Q: What does DFT (r2SCAN) give for triclinic Ge2As2S7 (space group P-1)?
A: The K0 is 10 GPa.

Q: What does r2SCAN+U give for orthorhombic MgV2O5 (space group Cmcm)?
A: The atomic volume is 13 A^3/atom.

Q: What does DFT (r2SCAN) give for monoclinic AcNbO4 (space group P21/c)?
A: The density is 6.66 g cm⁻³, the decomposition energy (negative if stable) is 67 meV/atom and the cohesive energy of the solid is 6.89 eV per atom.

Q: What does r2SCAN+rVV10 give for tetragonal CdGa2GeN4 (space group I-42m)?
A: The density is 6.53 g cm⁻³, the decomposition energy (negative if stable) is 45 meV/atom and the cohesive energy of the solid is 4.22 eV per atom.

Task: estimate the Slack's formula on r2SCAN+rVV10's elastic constants result for wurtzite MgS (space group P63mc).
Answer: lattice thermal conductivity at 300 K from the Slack model 3.6 W/m·K

Experimentally, NdAl3(BO3)4 (R32) has a highest zone-centre phonon of 1367 cm⁻¹ (powder, IR absorption in KBr).
Task: estimate the DFT (r2SCAN) result for rhombohedral neodymium aluminium borate (space group R32).
Answer: highest zone-centre vibrational wavenumber excluding the longitudinal-optical (LO) shift 1373 cm⁻¹, position of the strongest Raman peak above 50 cm⁻¹ 1026 cm⁻¹, differential Raman cross-section per unit volume of the most intense peak above 50 cm⁻¹ 11.2 10⁻⁹ per cm and steradian, strongest-peak-to-total Raman area ratio A_peak/A_total 24 % and combined scattering efficiency of all Raman peaks above 50 cm⁻¹ (longitudinal optical phonons omitted) 47.3 10⁻⁹ per cm and steradian

Q: What does DFT-PBEsol give for TaMo3Tc4 (space group Im-3m)?
A: The density is 11.94 g cm⁻³, the decomposition energy (negative if stable) is 84 meV/atom and the DOS at the Fermi level is 0.94 per eV per atom.

Task: estimate the HSEsol result for tetragonal Ba5Hf4S13 (space group I4/mmm).
Answer: atomic volume 25 A^3/atom